α-YAl3; GGA-PBEsol; lattice parameter a 6.232 Å; length of lattice vector c 4.559 Å; density ρ 3.679 g/cm^3; average nearest-neighbor distance 2.832 Å; average nearest-neighbor distance around Y (CN = 12) 3.078 Å; vs observed: a = 6.276, c = 4.582 Å; YAl3 (hexagonal, high-temperature): density = 3.6 g/cm³
tetragonal Ta2B in I4/mcm; r²SCAN; volume 14 Å3/atom; vs observed: volume = 13.56 Å³/atom (diffraction)
trigonal ordered InSe0.75S0.25 in P3m1; LDA (VWN); computed largest E_g near the Fermi energy 0.263 eV; computed occupied-unoccupied gap 0.263 eV
(010)-oriented orthorhombic CaMgF4 surface in Cmmm, 7.1 Å film; HSE06@PBE; computed minimum direct band gap 8.191 eV
(001)-oriented trirutile MgTa2O6 surface, 18.4 Å film; GGA-PBEsol; ionization potential 7.4 eV
greenockite (CdS), neutral vacancy on the sulfur sublattice (VS), 36-atom cell; HSE06@PBE; computed largest E_g near the Fermi energy 2.781 eV; computed occupied-unoccupied gap 2.781 eV; vs observed: undoped CdS (wurtzite, P63mc): band gap = 2.53 eV (300 K)
trigonal Ga4Al2As5Sb in P3m1, neutral arsenic-on-gallium antisite (AsGa) (site 4 of 4), 36-atom cell; DFT-LDA; total magnetization of the cell 0.000 μ_B; max. atomic spin moment m_s 0.000 μ_B
hexagonal TiS in P-6m2; GGA-PBE; lattice parameter a 3.267 Å; length of lattice vector c 3.220 Å; density ρ 4.460 g/cm^3; average nearest-neighbor distance 2.480 Å; minimum atomic pair distance r_min 2.480 Å; vs observed: a = 3.287, c = 3.21 Å (powder); TiS (rhombohedral, high temperature form): density = 4.5 g/cm³